Calculated properties

Within r2SCAN meta-GGA, the calcium chromium nitride CaCrN (P4₂/mmc, tetragonal) is found to have an atomic volume of 16 Å³ per atom.

Within r2SCAN+rVV10, the thallium fluoride TlF (P6₃/m, hexagonal) is found to have an atomic volume of 23 Å³ per atom. As measured, TlF (Pma2) has a volume of 21.63 Å³/atom (diffraction).

Within r2SCAN meta-GGA, the tungsten nickel boride WNiB (Cmcm, orthorhombic) is found to have an atomic volume of 10 Å³ per atom.

VOCl (Pmmn, orthorhombic) was studied in r2SCAN+rVV10, where its atomic volume equals 16 Å³ per atom. Experiment gives VOCl (Pmmn) a volume of 16.44 Å³/atom (diffraction).

Within DFT (PBE), the gold iridium fluoride AuIrF₇ (Imma, orthorhombic) is found to have an atomic volume of 21 Å³ per atom.

Within r2SCAN+D4, GeS₂Br₆F₆ (R3̄m, rhombohedral) is found to have an atomic volume of 25 Å³ per atom.

Within r2SCAN meta-GGA, Ta4VN5 (P63/mmc) is found to have an atomic volume of 10 Å³ per atom.

the zirconium tungsten nitride ZrWN₃ (Cmcm, orthorhombic) was studied in r2SCAN meta-GGA, where its atomic volume equals 11 Å³ per atom.

Within DFT (PBE), NaZnSb (P63mc) is found to have an atomic volume of 23 Å³ per atom. As measured, NaZnSb (P4/nmm) has a volume of 24.61 Å³/atom (diffraction).

Within r2SCAN meta-GGA, EuCaNH (R3m, rhombohedral) is found to have an atomic volume of 17 Å³ per atom.

Within r2SCAN meta-GGA, the lithium titanium platinum arsenide LiTi₂Pt₃As₃ (P3m1, trigonal) is found to have an atomic volume of 18 Å³ per atom.

BeSbF5 (Pnma) was studied in r2SCAN+rVV10, where its atomic volume equals 14 Å³ per atom.

the barium lutetium oxide Ba₃Lu₄O₉ (C2/m, monoclinic) was studied in HSE06 hybrid DFT, where its atomic volume equals 16 Å³ per atom. In experiments on Ba3Lu4O9 (R3), the volume is 16.24 Å³/atom (diffraction).

Within r2SCAN meta-GGA, VK₃O₃S (P2₁/m, monoclinic) is found to have an atomic volume of 21 Å³ per atom.

Within r2SCAN meta-GGA, the iron nickel phosphide Fe₄NiP (Cmcm, orthorhombic) is found to have an atomic volume of 12 Å³ per atom.

Within r2SCAN+U, Ba3Co3O8 (P21) is found to have an atomic volume of 14 Å³ per atom.

defect pyrochlore CrNiRbF₆ (Imma, orthorhombic) was studied in r2SCAN+U+rVV10, where its atomic volume equals 15 Å³ per atom.

Within DFT (PBE), Sn (P43212) is found to have an atomic volume of 31 Å³ per atom. Measurements on Sn (I41/amd) find a volume of 27.06 Å³/atom (298 K, diffraction).

the strontium iron gallium oxide Sr₂FeGaO₅ (Ima2, orthorhombic) was studied in r2SCAN+U, where its atomic volume equals 13 Å³ per atom.

Within r2SCAN meta-GGA, the barium cadmium sulfide BaCdS₂ (Pnma, orthorhombic) is found to have an atomic volume of 27 Å³ per atom. Measurements on it find a volume of 26.38 Å³/atom (diffraction).

Within r2SCAN+rVV10, trirutile WCr₂O₆ is found to have an atomic volume of 10 Å³ per atom. Experimentally, WCr2O6 (P42/mnm) has a volume of 10.35 Å³/atom (diffraction).

the potassium chromium oxide KCr₂O₄ (C2/m, monoclinic) was studied in DFT (PBE), where its atomic volume equals 14 Å³ per atom.

AlV2S4 (I-4m2) was studied in r2SCAN meta-GGA, where its atomic volume equals 18 Å³ per atom.

Within r2SCAN meta-GGA, NiAs-type MnSe (P63/mmc) is found to have an atomic volume of 20 Å³ per atom. When MnSe (P63mc) is measured, the volume is 24.70 Å³/atom (diffraction).